Simulation summary

Experiment gives Li2B4O7 (I41cd) a C11 of 127.6 GPa (single crystal, 298 K, plate resonance), a C12 of 1.5 GPa (tetragonal) and a C13 of 30 GPa (single crystal). DFT-PBEsol gives Li2B4O7 (space group I41cd) a shear modulus (isotropic average) of 42.0 GPa, a Young's modulus of a randomly oriented polycrystal of 91.2 GPa, an isotropic transverse contraction ratio of 0.0863, a stiffness matrix element C11 of 122 GPa, a stiffness matrix element C12 of -0.6 GPa and a stiffness matrix element C13 of 21.2 GPa.

Experiment gives NaVSi2O6 (C2/c) a = 9.634, b = 8.741, c = 5.296 Å (on the paper's own axes). DFT (LDA) predicts that natalyite (NaVSi<sub>2</sub>O<sub>6</sub>) has a cell parameter a of 9.614 Å, a unit cell dimension b of 8.599 Å, a cell length c of 5.193 Å and an angle β between lattice vectors a and c of 107.11 °.

As measured, Ti5Si3 (P63/mcm) has a volume of 15.57 Å³/atom (diffraction). r²SCANh predicts that hexagonal Ti<sub>5</sub>Si<sub>3</sub> has a cell volume per atom of 15 Å^3/atom.

r²SCANh predicts that LiAlSi<sub>2</sub>O<sub>6</sub> (space group C2/c) has a theoretical minimum direct band gap of 7.56 eV.

HSEsol predicts that CrS (space group C2/c) has a theoretical minimum direct band gap of 1.84 eV.

As measured, PdGa (P213) has a = 4.88 Å (FeSi type (B20)). vdW-DF2 gives PdGa (space group P2<sub>1</sub>3) a cell parameter a of 5.192 Å.

r²SCANh predicts that Pb<sub>3</sub>(B<sub>3</sub>O<sub>7</sub>)(NO<sub>3</sub>) (space group Pnma) (on the r2SCAN structure) has a theoretical minimum direct band gap of 4.38 eV.

r²SCAN0 gives ZrB<sub>12</sub> (space group Fm-3m) an E<sub>form</sub> of -0.2 eV atom⁻¹.

In the lab, RbOs2O6 (Fd-3m) shows a volume of 14.37 Å³/atom (300 K, diffraction). revPBE gives RbOs2O6 (space group Fd-3m) a cell volume per atom of 15 Å^3/atom.

BLYP predicts that Ba<sub>3</sub>V<sub>4</sub>O<sub>13</sub> (space group C2/c) (remark: it relaxed far from the starting structure) has an E<sub>form</sub> of -2.9 eV atom⁻¹.

r²SCAN+D3 predicts that LiNb3O8 (space group P21/c) (remark: of the electrons alone, at long wavelengths) has an index of refraction of 2.28 and a n<sub>max</sub> − n<sub>min</sub> of 0.102.

r²SCAN0 gives Zn<sub>2</sub>MoO<sub>4</sub>(SeO<sub>3</sub>) (space group P2<sub>1</sub>) (on the r2SCAN structure) a theoretical energy band gap of 6.3 eV.

In experiments on Cs2Sb (Pnma), the volume is 46.27 Å³/atom (diffraction). DFT-PBEsol gives Cs<sub>2</sub>Sb (space group Pnma) (remark: it relaxed far from the starting structure) a cell volume per atom of 47 Å^3/atom.

Experiment gives MgF2 (P42/mnm) a shear modulus of 54.7 GPa (298 K, ultrasonic pulse superposition), a Young's modulus of 142 GPa (polycrystal, 293 K, hot pressed), a Poisson's ratio of 0.27 (polycrystal, hot pressed), a C11 of 140 GPa (single crystal, at 273 or 293 K), a C12 of 88 GPa (single crystal) and a C13 of 61.5 GPa (tetragonal, single crystal, 298 K). SCAN gives sellaite (MgF<sub>2</sub>) a shear modulus (isotropic average) of 55.2 GPa, a Young's modulus of a randomly oriented polycrystal of 142 GPa, an isotropic transverse contraction ratio of 0.285, a stiffness matrix element C11 of 146 GPa, a stiffness matrix element C12 of 103 GPa and a stiffness matrix element C13 of 69.5 GPa.

DFT-PBEsol gives CoFe<sub>2</sub>O<sub>4</sub> (space group Imma) a cell parameter a of 5.847 Å, a unit cell dimension b of 5.755 Å and a cell length c of 8.224 Å.

BLYP predicts that livingstonite HgSb<sub>4</sub>S<sub>8</sub> (remark: it relaxed far from the starting structure) has a theoretical minimum direct band gap of 1.94 eV.